DFT results

- TiHfN in Pmn2₁, +0.8% uniaxial strain along [010]: PBE average volume per atom 14.0 Å3/atom
- cubic potassium niobium oxide: LAK average volume per atom 13.0 Å3/atom [experimental value: KNbO3 (P4mm): volume 12.98 Å³/atom (diffraction)]
- In in I41/amd: PBE average volume per atom 29.0 Å3/atom [experimental value: In (I4/mmm): volume 25.49 Å³/atom (diffraction)]
- Zn₂CdTe₃ in P3m1, -1% uniaxial strain along [1-100]: LDA average volume per atom 29.4 Å3/atom
- GaInPSb in R3m: PBEsol average volume per atom 26.9 Å3/atom
- trigonal yttrium oxyfluoride, -1.2% biaxial strain in the (0001) plane: PBEsol average volume per atom 12.6 Å3/atom [experimental value: unstrained YOF (R-3m): volume 13.10 Å³/atom (diffraction)]
- VInCsO₄ in Imm2: PBE+U average volume per atom 21.8 Å3/atom
- TiHfSi₂ in Cmmm: PBEsol average volume per atom 15.6 Å3/atom